r2SCAN run on orthorhombic NiAsP in No. 29 finished: volume per atom = 14.6 Å3/atom
r2SCAN run on cubic PbTiO3 finished: volume per atom = 12.2 Å3/atom [expt.: PbTiO3 (P4mm): volume = 12.66 Å³/atom (90 K, diffraction)]
PET-OMat-S (machine-learned potential) run on InNbO3 in R3m finished: volume per atom = 14.3 Å3/atom
SCAN run on cubic B4PN3 in No. 215 finished: volume per atom = 7.3 Å3/atom